We ran SOGGA on NaCl-type thallium iodide (on the lattice of TlAt) and found that its mean electronic relative permittivity is 6.398, its long-wavelength refractive index (mean over directions) is 2.530 and its birefringence (extraordinary less ordinary index) is 0.000. Experiment gives unstrained TlI (Cmcm) an electronic permittivity of 7.7 (square of refractive index, labelled sodium D line) and a refractive index of 2.78 (at 589 nm, 298 K).
When cubic Mg<sub>6</sub>GeO<sub>8</sub> (No. 225) is calculated with PBEsol, the mean electronic relative permittivity is 3.229, the long-wavelength refractive index (mean over directions) is 1.797 and the birefringence (extraordinary less ordinary index) is 0.000.
We ran r2SCAN+D3(BJ) on monoclinic ZnSr<sub>2</sub>PAs (No. 11) (remark: doubtful) and found that its mean electronic relative permittivity is 8.517 and its long-wavelength refractive index (mean over directions) is 2.918.
When hexagonal ZnCdMgSe<sub>3</sub> (No. 186) is calculated with PBEsol (remark: doubtful), the mean electronic relative permittivity is 6.507, the mean lattice thermal conductivity at 300 K is 5.176 W/(m K), the lattice thermal conductivity across the c axis at 300 K is 5.884 W/(m K), the lattice thermal conductivity along the c axis at 300 K is 3.759 W/(m K), the mean lattice thermal conductivity at 300 K with a single isotope of each element is 5.346 W/(m K) and the long-wavelength refractive index (mean over directions) is 2.551.
We ran r2SCAN on orthorhombic AcLi<sub>2</sub>BSe<sub>2</sub>S<sub>2</sub> (No. 42) and found that its mean electronic relative permittivity is 5.658 and its long-wavelength refractive index (mean over directions) is 2.379.
We ran AK13 on rhombohedral AgCa<sub>2</sub>LiF<sub>6</sub> (No. 146) and found that its mean electronic relative permittivity is 2.079, its long-wavelength refractive index (mean over directions) is 1.442 and its birefringence (extraordinary less ordinary index) is -0.009.
When Cs2SnBr3ClI2 (Fmm2) is calculated with r2SCAN (remark: doubtful), the mean electronic relative permittivity is 3.392 and the long-wavelength refractive index (mean over directions) is 1.842.
We ran LDA on tetragonal potassium metaborate (No. 122) and found that its mean electronic relative permittivity is 3.111, its long-wavelength refractive index (mean over directions) is 1.764 and its birefringence (extraordinary less ordinary index) is -0.006. In experiments on KBO2 (R-3c), the refractive index is 1.45 (at 589 nm, least principal value).
When triclinic ordered In<sub>1.5</sub>Ga<sub>0.5</sub>STe<sub>2</sub> (No. 1) is calculated with PBEsol (remark: doubtful), the mean electronic relative permittivity is 8.891 and the long-wavelength refractive index (mean over directions) is 2.982.
We ran LDA on cubic potassium hexaiodotellurate (No. 225) and found that its mean electronic relative permittivity is 5.597, its long-wavelength refractive index (mean over directions) is 2.366 and its birefringence (extraordinary less ordinary index) is 0.000.
When AgGaS2 (R-3m) is calculated with PBEsol (remark: doubtful), the mean electronic relative permittivity is 8.550 and the long-wavelength refractive index (mean over directions) is 2.924. Experiment gives AgGaS2 (I-42d) an electronic permittivity of 5.7 (optical reflectivity). Experiment gives AgGaS2 (chalcopyrite, I-42d) a refractive index of 2.4 (mid-infrared).
We ran SG4 on trigonal AlGa<sub>4</sub>TlP<sub>6</sub> (No. 156) (remark: doubtful) and found that its mean electronic relative permittivity is 11.48 and its long-wavelength refractive index (mean over directions) is 3.388.
We ran r2SCAN on monoclinic ordered BeZnTe<sub>1.5</sub>S<sub>0.5</sub> (No. 6) and found that its mean electronic relative permittivity is 7.022 and its long-wavelength refractive index (mean over directions) is 2.650.
When tetragonal Sc<sub>3</sub>LuS<sub>4</sub>F<sub>4</sub> (No. 107) is calculated with PBEsol (remark: doubtful), the mean electronic relative permittivity is 8.093 and the long-wavelength refractive index (mean over directions) is 2.845.
We ran r2SCAN+D3(BJ)-ATM on Zn3Zr2TiN6 (P31m) and found that its mean electronic relative permittivity is 8.600, its long-wavelength refractive index (mean over directions) is 2.933 and its birefringence (extraordinary less ordinary index) is -0.351.
We ran PBEsol on SrInAs (P3m1) (remark: doubtful) and found that its mean electronic relative permittivity is 14.97, its mean lattice thermal conductivity at 300 K is 3.543 W/(m K), its lattice thermal conductivity across the c axis at 300 K is 3.721 W/(m K), its lattice thermal conductivity along the c axis at 300 K is 3.188 W/(m K), its mean lattice thermal conductivity at 300 K with a single isotope of each element is 3.547 W/(m K) and its long-wavelength refractive index (mean over directions) is 3.869.